Simulation summary

[rVV10] calcium oxide (CaO) in P63mc (remark: without LO-TO splitting): highest-frequency Γ mode without LO–TO splitting = 466 1/cm; vs lab value: CaO (Fm-3m): highest zone-centre phonon = 295 cm⁻¹ (infrared dielectric response)